compound; space group; system; functional; result; measured
Sc₂Co; I4/mcm; -; HSE06+D3; "lattice parameter a 6.273 Å; c-axis lattice parameter 5.639 Å"; a = 6.375, c = 5.616 Å (CuAl2 type)
Cs₃Nb₂AsSe₁₁; Cc; -; r2SCAN+rVV10; cohesive energy per atom 3.76 eV atom⁻¹; -
Zn₂SiO₄ (zinc silicate); R3̄; -; vdW-DF-cx; ΔHf -2.10 eV atom⁻¹; formation enthalpy = -1636.7 kJ/mol (298 K)
Ir3Ge7-type molybdenum antimonide; -; -; DFT (LDA); net magnetic moment μ 0.00 μB/atom; -
diopside (calcium magnesium metasilicate); C2/c; -; PBE0; B0 109 GPa; bulk modulus = 111.2 GPa (diopside, adiabatic)
erlichmanite (osmium disulfide); -; r2SCAN-optimized structure; mBJ; calculated direct band gap 0.60 eV; -
chalcopyrite silver gallium diselenide; -; -; vdW-DF2; "elastic stiffness c33 47.4 GPa; elastic stiffness c44 18.1 GPa; elastic stiffness c66 20.1 GPa"; C33 = 70.7 GPa (inelastic neutron scattering), C44 = 21.2 GPa (inelastic neutron scattering), C66 = 24.7 GPa (inelastic neutron scattering)
ilmenite-type nickel titanium oxide; -; -; vdW-DF2; volume per atom 10.8 Å3/atom; volume = 10.08 Å³/atom (diffraction)